First-principles data

Formula  Space group  lab value  Method  Remark  ΔHf [eV per atom]
NbW  Cmmm  -  SevenNet-l3i5 (machine-learned potential)  -  -0.05
CaF6K2Zn  P4/mmm  -  LDA  doubtful: it includes the strain energy of another functional's geometry  -3.16
CrVO4-type O4SiTi  -  -  r²SCAN  doubtful: it includes the strain energy of another functional's geometry  -2.98
Ge2HfNi2Pd  P4mm  -  SevenNet-l3i5 (machine-learned potential)  -  -0.56
VHf2S2Se4  C2/m  -  PBE+D3(BJ)  doubtful: a missing or small moment may come from starting with too little spin, or none  -1.15
NbSSe  P-6m2  -  r²SCAN  doubtful: it includes the strain energy of another functional's geometry  -1.08
Ga2Sn2Te5  P-3m1  -  LDA  doubtful: it includes the strain energy of another functional's geometry  -0.14
AlScZr2  Fm-3m  -  PBE  -  -0.12
GeSi7Zr4  C2  -  PBEsol  -  -0.66
Co2TcO4  Imma  -  PBE+U  -  -1.54
BaO6PbTi2  P4/mmm  -  PBE  -  -2.69
ReS4W  R3m  -  PBE+D3(BJ)  -  -0.65
cubic perovskite CsI3Pb  -  CsI3Pb (Pnma): formation enthalpy -538.9 kJ/mol (solution calorimetry in DMSO)  WC  doubtful: it includes the strain energy of another functional's geometry  -1.16
BiSSbTe2  R3m  -  r2SCAN+D4  -  -0.21
SSe7Ta2W2  P3m1  -  r2SCAN+D3(BJ)-ATM  doubtful: it includes the strain energy of another functional's geometry  -0.79
K2O3Ti  Immm  K2O3Ti (Cmcm): formation enthalpy -1610 kJ/mol  PBEsol  -  -2.15
O6RuSnSr2  P4/mmm  -  PBEsol  doubtful: it includes the strain energy of another functional's geometry  -2.05
LiMg2Mn3O8  R3m  -  PBE+U  -  -2.33
Al2GaIn2P5  R3m  -  PET-OMat-S (machine-learned potential)  -  -0.40
AgZr2  I4/mmm  -  optB88-vdW  -  -0.13
Hf3O8Sn  Pm-3m  -  PBE  doubtful: it includes the strain energy of another functional's geometry  -2.92
rock-salt LuS  Fm-3m  formation enthalpy -416.6 kJ/mol (powder, 298 K, Knudsen effusion mass spectrometry with Gibbs-Duhem integration)  r²SCAN  -  -2.13
Cd2CuO3  Immm  -  PBE  -  -0.78
Ge7Se8Sn  Cm  -  optB88-vdW  -  -0.33
Ba2LaO6Ta  C2/m  -  PBEsol  -  -3.18
Ag2Sb8O21  C2/m  -  r²SCAN  -  -1.26
MoO6Te  Pmm2  -  PBE  -  -1.30
Al8La2Ni  P4/mmm  -  PBE  -  -0.36
NaNbS3  R3c  -  PBEsol  -  -0.92
BaCaHf2O6  P4/mmm  -  WC  doubtful: it includes the strain energy of another functional's geometry  -3.51
AsCa2K2P  P4mm  -  LDA  -  -0.87
CoAl3  P4/mmm  CoAl3 (phase not stated): formation enthalpy -36.4 kcal/mol (298 K)  PBE  -  -0.27